Q: What does DFT (PBEsol) give for ordered Rb0.5Na0.5GeH3 [Pm, No. 6]?
A: The bulk modulus is 9 GPa.

Task: estimate the DFT (PBEsol) result for Cu2In [Cmcm, No. 63] (at 2 GPa).
Answer: density of states within about 0.2 eV of the Fermi level 0.279 states/eV per atom

Q: What does DFT (PBEsol) give for V2CGe [R3m, No. 160]?
A: The bulk modulus is 203 GPa.
Experiment gives V2CGe (MAX phase, P63/mmc) a bulk modulus of 165 GPa.

Task: estimate the DFT-LDA result for K2ZnO2 [I4/mmm].
Answer: hole mass (harmonic mean over directions) 2.013 m_e, shear modulus (Hill average) 16.71 GPa, Young's modulus (Hill average) 45.09 GPa, elastic constant C11 61.03 GPa and elastic constant C12 36.19 GPa

Task: estimate the HSE06 hybrid DFT result for KAsO3 [R-3].
Answer: volume 13.2 Å³ per atom
Experiment gives KAsO3 (P21/c) a volume of 17.18 Å³/atom (100 K, diffraction).

Q: What does MACE-MPA-0 (machine-learned potential) give for KRuO3 [P2_1/m, No. 11]?
A: The volume is 14.8 Å³ per atom.

Q: What does HSE06+D3(BJ) give for Bi4Se2S [R-3m]?
A: The lowest optical phonon at the zone centre (negative if imaginary) is 29.40 cm⁻¹.

Task: estimate the DFT (PBEsol) result for In6N2P2SbAs [P1, No. 1].
Answer: bulk modulus 72 GPa

Q: What does HSE06 hybrid DFT give for Mg2NCl [R-3m]?
A: The calculated smallest direct gap is 3.614 eV.

Task: estimate the PET-OMAD-S (machine-learned potential) result for MoRh [P4/mmm, No. 123].
Answer: shear modulus (Hill average) 141.9 GPa, Young's modulus (Hill average) 361.1 GPa, energy relative to the Pmma structure 27.03 meV/atom, Poisson's ratio (Hill average) 0.272, longitudinal speed of sound in a polycrystal 6.251 km/s and transverse speed of sound in a polycrystal 3.498 km/s

Q: What does DFT (PBEsol) give for RbBaBi [P4/nmm, No. 129] (remark: doubtful)?
A: The hole mass (harmonic mean over directions) is 0.982 m_e.

Q: What does DFT (PBEsol) give for Nb2MoO8 [Cmm2, No. 35]?
A: The hole mass (harmonic mean over directions) is 2.284 m_e.